At the MACE-MPA-0 (machine-learned potential) level, SrCdSSe (R3m, No. 160) shows a formation energy from the elements of -1.3 eV/atom.
At the vdW-DF-C09 level, BaSrIrO₄ (I4mm, No. 107) shows a net spin moment of 0.0 Bohr magnetons per atom.
According to r2SCAN, LaAg₂O₄ (I4₁/a, No. 88) (-0.75% biaxial strain parallel to (001)) has a strain energy of 1.021 meV atom⁻¹ and an average in-plane stress (tensile positive) of -1.357 GPa.
In experiments on Co0.25Pt0.75 (Pm-3m), the saturation moment per atom is 0.61 μB. According to PBEsol+SOC, CoPt₃ (P4/mmm, No. 123) has a net spin moment of 0.7 Bohr magnetons per atom.
At the r2SCAN+rVV10 level, PbAl₂ZrO₆ (R32, No. 155) shows a harmonic average of the effective mass of holes over crystal directions of 1.252 mₑ.
According to PET-OMat-S (machine-learned potential), Mn₂CuCd (F-43m, No. 216) has an arithmetic mean of the Voigt and Reuss shear moduli of 25.91 GPa, an E_VRH of 70.52 GPa, an elastic stiffness coefficient c11 of 90.11 GPa, an elastic stiffness coefficient c12 of 81.80 GPa, an elastic stiffness coefficient c44 of 67.73 GPa and a polycrystalline Poisson's ratio ν (Hill average) of 0.361.
In experiments on unstrained NiAs (P63/mmc), the volume is 14.07 Å³/atom (diffraction). At the CHGNet 0.3.0 (machine-learned potential) level, nickeline (nickel arsenide) (+0.75% biaxial strain parallel to (0001)) shows an atomic volume of 14 Å^3/atom.
At the rVV10 level, Ti₂NbMoSe₈ (Cm, No. 8) shows an a-axis lattice constant of 26.37 Å, a b lattice parameter of 3.466 Å, a c-axis length of 6.067 Å, a calculated density of 5.638 g/cc, a mean distance to the closest neighbouring atom of 2.595 Å and a β (conventional cell) of 103.3 °.
At the OFR2 level, BaFeNiP₂O₈ (R3, No. 146) shows a net spin moment of 0.5 Bohr magnetons per atom.
At the rev-vdW-DF2 level, Hf₂Sn₃Se₁₀ (C2/m, No. 12) (+1.5% biaxial strain parallel to (001)) shows an atomic volume of 26 Å^3/atom.
At the r2SCAN level, Co₅Ni₂Si₂Ge₂ (P3m1, No. 156) shows an atomic volume of 12 Å^3/atom.
As measured, C2H8MgN2O4S2 (P21/c) at ambient pressure has a volume of 12.83 Å³/atom (diffraction). According to rVV10, C₂H₈MgN₂O₄S₂ (P2₁/c, No. 14) (P = 4 GPa) has an atomic volume of 10 Å^3/atom.
At the TM level, Cu₅Co₇ (P3m1, No. 156) (cell parameters taken from Rh₅Co₇) shows a density of states N(E) averaged over approximately EF ± 0.4 eV of 0.784 states/eV per atom, a spin polarization P close to the Fermi level of -56.61 % and a maximum site-projected spin moment of 1.728 Bohr magnetons.
At the r2SCAN level, Na5InF8 (R-3m) (started as C2/m) shows an atomic volume of 15 Å^3/atom.
According to SOGGA11, Sr₂Ag₂PtO₂Se₂ (I4/mmm, No. 139) has a density of states N(E) averaged over approximately EF ± 0.2 eV of 0.331 states/eV per atom.
At the r2SCAN level, BaCdSn₂O₆ (R32, No. 155) shows a formation energy from the elements of -2.0 eV/atom.
When C6H4N2Se (P21/c) at ambient pressure is measured, the volume is 12.63 Å³/atom (291 K, diffraction). According to r2SCAN+rVV10, C₆H₄N₂Se (P2₁/c, No. 14) (P = 6 GPa) has an atomic volume of 9 Å^3/atom.
At the r2SCAN level, Au₂InBi₂ (P6₃/mmc, No. 194) (P = 6 GPa) shows an atomic volume of 25 Å^3/atom.
At the r2SCAN level, Ta5CN4 (R-3m) (at 3 GPa) shows a computed electronic band gap of 0.0 eV.
At the r2SCAN level, Ta₄RhFe₃ (P4/mmm, No. 123) shows a polycrystalline shear wave velocity of 2.187 km s⁻¹ and a Debye characteristic temperature from elastic data of 298.3 K.
According to AM05, Cs2RuCl5Br (I4mm) (+1.5% uniaxial strain along [100]) has a density of states N(E) averaged over approximately EF ± 0.2 eV of 0.772 states/eV per atom, a spin polarization P close to the Fermi level of -99.99 % and a maximum site-projected spin moment of 1.413 Bohr magnetons.
According to r2SCAN, Fe₂WCSn (P4/mmm, No. 123) (remark: doubtful) has a maximum site-projected spin moment of 2.234 Bohr magnetons and a polycrystalline Poisson's ratio ν (Hill average) of 0.279.
According to HSE06, Mg₃ZnSTeSe₂ (Amm2, No. 38) has a computed electronic band gap of 1.8 eV.
According to r2SCAN, Ti₃MoAl₂ (Cmmm, No. 65) has an atomic volume of 16 Å^3/atom.
According to HSE06, MnCo2InN (P4/mmm) (+0.8% uniaxial strain along [001]) has a maximum site-projected spin moment of 3.666 Bohr magnetons.
At the mBEEF level, InGaN₂ (Cmmm, No. 65) shows a density of states N(E) averaged over approximately EF ± 0.2 eV of 0.508 states/eV per atom.
According to r2SCAN, Cu2InGaS4 (I-42m) has a harmonic average of the effective mass of holes over crystal directions of 0.362 mₑ.
At the r2SCAN level, Ta₆V₂Au (Immm, No. 71) shows a density of states N(E) averaged over approximately EF ± 0.2 eV of 0.848 states/eV per atom.
When SnSe2 (P-3m1) is measured, the band gap is 1.02 eV. At the HSE06+D3(BJ) level, 1T-tin diselenide shows a computed electronic band gap of 1.3 eV.
According to RPA@r2SCAN, TiSiC₂ (Pmc2₁, No. 26) has a formation energy from the elements of -0.2 eV/atom.
Measurements on UH2O4 (Pbca) find a volume of 12.59 Å³/atom (diffraction). At the r2SCAN+D3(BJ) level, α-UH₂O₄ shows an atomic volume of 11 Å^3/atom.
According to PET-OMAD-S (machine-learned potential), SrMoWS₆ (C2/m, No. 12) has an atomic volume of 23 Å^3/atom.